DFT results

According to DFT (LDA), a neutral As-on-Ga antisite in In3GaPAs3 (space group R3m) (32-atom cell, from the pure elements) (remark: doubtful: it includes the strain energy of another functional's geometry) has a formation energy E_f of 1.48 eV. At the RPBE level, the (0001) facet of K3P (space group P63/mmc, no. 194) (19.4 Å thick film) shows an EA of 1.54 eV. According to DFT (PBE), PtTiSi2 (space group Pmc21, no. 26) has a lowest optical phonon frequency at Γ (imaginary shown as negative) of 60.80 cm⁻¹. At the DFT (PBEsol) level, the (010) facet of GeSi4C (space group Cm, no. 8) (5.4 Å thick film) shows a surface energy σ of 1.45 J/m^2. At the DFT (PBEsol) level, the (111) surface of L12 AuCu3 (space group Pm-3m) (4.3 Å film) shows an E_vac − EF of 5.11 eV. According to DFT (PBEsol), Ge2HfSi3N8 (space group Pm, no. 6) has a CBM effective mass of 0.43 mₑ. At the PBE+D3(BJ) level, the (110) facet of rock salt LiCl (7.2 Å thick film) shows a calculated smallest direct gap of 5.145 eV. Experimentally, bulk LiCl (Fm-3m) has an optical gap of 8.6 eV (lowest absorption peak). According to r2SCAN+D3(BJ), an Al(As)^{0} center in Al5P4As (space group I-4, no. 82) (40-atom supercell) has a cell spin magnetic moment of 2 μ_B and a largest single-site spin moment (m_max) of 0.201 μ_B.